First-principles data

Si with 4×10¹⁴ cm⁻³ Al at +0.4% strain; VASP (PBEsol) (remark: the next with an even envelope); splitting to the next level: 27.0 meV
AcPt$_2$Si$_2$ (No. 12), (1 0 $\bar{2}$)-oriented surface; r²SCAN; work function: 3.94 eV
ZrRhAs (Pnma), (210) surface; learned potential, on a structure that it relaxed and DFT didn't; adsorption energy of N by a learned potential, which relaxed the structure: 0.14 eV
Ba$_3$Se$_2$F$_2$ (No. 199); r2SCAN+rVV10; volume: 27.2 Å³ per atom
K$_2$NaScBr$_6$ (No. 14); HSE; computed least direct gap: 4.80 eV
defect chalcopyrite HgGa$_2$Te$_4$ (No. 82); r2SCAN+rVV10; volume: 31.8 Å³ per atom
InSnAsO$_6$ (No. 149); r2SCAN+rVV10; volume: 11.3 Å³ per atom
Na$_2$ThTe$_3$ (No. 15); r2SCAN+rVV10; formation energy: -1.34 eV per atom
ThCo2P2 (I4/mmm); r²SCAN; formation energy: -1.01 eV per atom
SrCa$_4$O$_5$ (No. 87); GW (G₀W₀@r2SCAN); computed band gap: 6.27 eV
SiPoO4 (I41/amd); HSE; computed least direct gap: 5.80 eV
La$_2$LuScO$_6$ (No. 146); r²SCAN; shear modulus: 70 GPa; Young's modulus: 179 GPa
GeS (P21/c); r2SCAN+D4; density: 4.03 g/cm³; energy above competing phases: 30 meV/atom [observed: GeS (amorphous): density 3.31 g/cm³ (red-brown form, specific gravity)]
H in Mo (c_Ru = 100 ppm, T = 150 °C); our DFT code (LDA); migration barrier: 0.117 eV; trap's binding energy: 0.133 eV; log10 of the apparent D in m²/s: -8.566; log10 of the apparent Sieverts' constant in mol/(m³ Pa^½): -4.71
TaAsS$_2$ (No. 166); r2SCAN+rVV10 (remark: the magnetic order is undecided); net magnetic moment: 0.15 μB per atom
PdPt$_5$Sn$_2$ (No. 107), (1 0 2)-oriented surface; r²SCAN; surface energy: 1.48 J/m²
InP:Zn (25% GaP, [Zn] = 10^19.25 cm⁻³, growth temperature 725 °C, anion share 0.7); VASP (PBEsol with hybrid band edges); log10 of the holes per cm³: 18.48; acceptor level: 0.0368 eV; log10 of the compensating charge per cm³: 18.79; supersaturation: 0.197 eV
CsTh$_2$Pa$_2$As$_5$ (No. 166), (0001)-oriented surface, different surface termination; GGA-PBE; surface energy: 0.63 J/m²
TlBiP$_2$S$_6$ (No. 4); HSE06+D3; computed least direct gap: 2.72 eV; density: 4.71 g/cm³; energy above competing phases: -17 meV/atom [observed: optical gap 1.81 eV (at 298 K, by diffuse reflectance)]
cubic BN doped with beryllium to a concentration of 10^18.4 cm⁻³ and grown at 1700 °C, anion share 1 and a hydrogen pressure of 10^0 bar; our DFT code (r2SCAN) (remark: hydrogen from H2 or its compound with the anion, whichever gives it the lower chemical potential; an upper limit); log10 of the compensating charge per cm³: 12
Heusler ScPt$_2$Al, (1 1 0)-oriented surface; r²SCAN; work function: 4.10 eV
UOF4 (R3m); r2SCAN+rVV10; computed band gap: 2.77 eV
Li2PdGa (F-43m), (331) surface; r2SCAN+rVV10; surface energy: 1.07 J/m²
Si, doped with 10^19.55 cm⁻³ Ga, grown at 1200 °C; our DFT code (r2SCAN) (remark: in holes, at the solubility limit); log10 of the doping limit per cm³: 20.51